Formula  Symmetry  System  expt.  Theory  Remark  Result
FeO  Fm-3m  -  ordered moment 4.03 μB (for Fe, for the composition Fe₀.₉₉O, at 8 K, by neutron diffraction, on a powder)  DFT-LDA  -  density of states within about 0.2 eV of the Fermi energy 0.826 states/eV per atom; ⟨v_F⟩ 2.818 10⁵ m/s; DOS spin polarization near E_F -60.29 %; largest single-site spin moment (m_max) 3.516 Bohr magnetons
Mg3Mn4O7  Immm  -1.2% biaxial strain in the (100) plane  -  rigid-ion Morse (force field)  -  energy difference ΔE with respect to the unstrained lattice 2.700 meV atom⁻¹; average in-plane stress (tensile positive) -3.543 GPa
Al2Se2ClBr  Pmm2  -2.4% biaxial strain in the (001) plane  -  DFT-LDA  -  calculated band gap 0.81 eV
GeSi₄C₅  R3m  at 5 GPa  -  DFT (PBEsol)  -  volume change -2.819 %
MgCdGa4O8  F-43m  +2% biaxial strain in the (001) plane, other dimensions held  -  HSE06@PBE  -  calculated band gap 3.34 eV
PtCu₅  P4/mmm  on the lattice of NiCu5  -  RPBE  -  density of states within about 0.2 eV of the Fermi energy 0.381 states/eV per atom
IrO₂  P4₂/mnm  -0.75% biaxial strain in the (001) plane  -  DFT (PBEsol)  doubtful  average in-plane stress (tensile positive) -3.749 GPa
TaWSi₄  C2/m  +3% uniaxial strain along [100]  -  SevenNet-l3i5 (machine-learned potential)  -  cell volume per atom 14.4 Å3/atom